DFT results

formula & symmetry & case & experimental value & method & remark & result \\
\hline
zirconium aluminum carbide (Zr$_4$AlC$_3$) & P6$_3$/mmc, #194 & - & - & DFT-r2SCAN & - & rigidity modulus 125 GPa; Young modulus 299 GPa \\
HfMoAl intermetallic & Amm2, #38 & - & - & DFT-r2SCAN & - & ΔE$_f$ -0.4 eV atom⁻¹ \\
CaPd4Te2 & P42/mnm & compare: mixture & - & RPBE against the same mixture relaxed again & - & RPBE energy relative to the mixture of competing phases 20 meV per atom \\
praseodymium scandium oxide (PrScO$_3$) & Pnma, #62 & - & - & DFT-r2SCAN & - & lattice contribution to the thermal conductivity along a at 300 K (Boltzmann transport, r2SCAN functional) 5.12 W/(m K); lattice thermal conductivity along the b axis at 300 K (BTE, r2SCAN) 5.54 W/(m K); c-axis lattice thermal conductivity at 300 K from the Boltzmann transport equation with r2SCAN 5.97 W/(m K); phonon MFP at 50% of cumulative κ$_L$ at 300 K from the Boltzmann transport equation with r2SCAN 78.7 nm; average lattice thermal conductivity κ$_L$ at 300 K without isotope scattering (Boltzmann transport equation, r2SCAN) 5.55 W/(m K); proportion of heat-carrying phonon scattering due to four-phonon interactions in an r2SCAN BTE calculation at 300 K 8.0 % \\
Ba5In4Te4S7 & Imm2 & - & - & phonons at Γ and the response to a field (r2SCAN) & - & ε$_s$ (AMSET input) 12.1; effective energy of the polar optical phonons 20 meV \\
BaMgF4 & Cmc21 & - & - & HSEsol & - & magnetization M 0.0 μB per atom \\
alpha-MnMoO4-type CrVO4 & C2/m & - & - & DFT-r2SCAN & - & rigidity modulus 64 GPa; Young modulus 169 GPa \\
PrTl$_{3}$S$_{3}$ & R$\bar{3}$ & - & - & DFT-HSE06 & 4f moments left out & magnetization M 0.0 μB per atom \\
ThCu$_3$ intermetallic & P6$_3$/mmc, #194 & - & - & DFT-r2SCAN & - & calculated bandgap 0.0 eV \\
cubic SrVO$_3$ & - & - & volume 11.35 Å³/atom (diffraction) & r2SCAN+U & - & V/N 11 Å3/atom \\
LiSnAs & P63mc & - & - & r2SCAN+rVV10 & - & incompressibility 32 GPa \\
chalcopyrite ZnSiAs$_2$ & - & - & - & HSE06 with spin-orbit coupling where it matters, at 300 K & - & HSE06 electron DOS mass 0.56 m_0 \\